Computed values

BiIn2LaTe3S (Pm, no. 6) by r²SCAN+SOC → theoretical band gap 0.00 eV
AlCuI4 (I-4, no. 82) by HSE06 hybrid DFT → theoretical band gap 4.00 eV
Ba5Bi2OS (P4/mmm) by AK13 → theoretical band gap 1.66 eV
ordered CGe0.6Si0.4 (R3m, no. 160) by DFT (PBEsol) → theoretical band gap 0.00 eV
PbLi2GeS4 (I-42m, no. 121) by r2SCAN meta-GGA → theoretical band gap 2.63 eV [measured: band gap 2.41 eV (tetragonal)]
gallium(III) phosphide (Cmc2_1, no. 36) by HSE06 hybrid DFT → theoretical band gap 2.19 eV [measured: GaP (F-43m): band gap 2.25 eV (p-type)]
stishovite (silicon dioxide), uniaxial [100] strain of -1% by B1WC → theoretical band gap 7.38 eV [measured: unstrained SiO2 (P42/mnm): optical gap 8.75 eV (single crystal, 290 K, optical absorption threshold)]
ZrAg2MgSe4 (I-42m, no. 121) by DFT (PBEsol) → theoretical band gap 1.44 eV
chalcopyrite-type zinc tin diphosphide, (001) in-plane biaxial strain of +2%, no out-of-plane cell relaxation by HSE06 hybrid DFT → theoretical band gap 1.50 eV [measured: unstrained ZnSnP2 (I-42d): band gap 1.66 eV]
SrPb3O4 (Pm) by HSE06 hybrid DFT → theoretical band gap 2.70 eV
Li2ScO6Cl (R-3) by SCAN+rVV10 → theoretical band gap 1.98 eV
CdPb2SSe2 (P-3m1, no. 164) by r²SCAN+rVV10 → theoretical band gap 0.82 eV
Cd2PbS3 (Imm2, no. 44) by DFT (PBEsol) → theoretical band gap 1.72 eV
ordered Ta0.75Nb0.25As0.25Sb0.75 (Cm, no. 8) by HSE06 hybrid DFT → theoretical band gap 0.00 eV
kesterite-type copper zinc tin selenide, pressurized to 4.5 GPa by HSE06 hybrid DFT → theoretical band gap 0.94 eV [measured: Cu2ZnSnSe4 (kesterite, I-4) at ambient pressure: band gap 1.05 eV (300 K, direct)]
KRbS5 (Cm, no. 8) by HISS → theoretical band gap 3.07 eV
ordered CaS0.5Se0.5 (R-3m, no. 166), -0.75% (0001) biaxial strain by HSE06 hybrid DFT → theoretical band gap 3.06 eV
Hf2ScLuGe8 (Cm, no. 8) by optB88-vdW → theoretical band gap 0.00 eV
W4Ta (R-3m, no. 166), -1% (11-20) biaxial strain by HSE06 hybrid DFT → theoretical band gap 0.00 eV
BiSr4Rb3KAs3 (I4mm, no. 107) by HSE06 hybrid DFT → theoretical band gap 1.33 eV
AlB2-type ZrB2 (P6/mmm), -0.5% biaxial strain in the (10-10) plane by DFT-LDA → theoretical band gap 0.00 eV
ordered Sc0.4In0.4Al0.2N (R-3m, no. 166), pressurized to 4.5 GPa by PBE0 → theoretical band gap 3.36 eV
LaLiTe2 (P3m1, no. 156) by HSE06 hybrid DFT → theoretical band gap 2.32 eV
K2CaCl4 (C2/m), -1% biaxial strain in the (010) plane by EV93 → theoretical band gap 5.74 eV
CoTiTa (Ima2, no. 46) by r2SCAN meta-GGA → theoretical band gap 0.00 eV
AlYLi2O4 (I-42m, no. 121), lattice fixed to that of Li2LaAlO4 by GW (G0W0 from PBEsol) → theoretical band gap 6.40 eV
Ta2PtS3Se3 (P3m1, no. 156) by HSE06 hybrid DFT → theoretical band gap 0.00 eV
Zn5Tl2S8 (I-4m2) by HSE06 hybrid DFT → theoretical band gap 1.74 eV
Cu3Au-type InNi3, uniaxial [001] strain of +1.2% by HSE06 hybrid DFT → theoretical band gap 0.00 eV [measured: unstrained InNi3 (P63/mmc): band gap 0 eV (a metal, no gap)]
Ba3HfZr2O9 (P-3m1) by HSE06 hybrid DFT → theoretical band gap 4.85 eV
InAl2GaAsBi3 (Pm, no. 6) by r²SCAN+D3(BJ)-ATM+SOC → theoretical band gap 0.00 eV
Al3Pt5 (Cmmm, no. 65) by MN12-SX → theoretical band gap 0.00 eV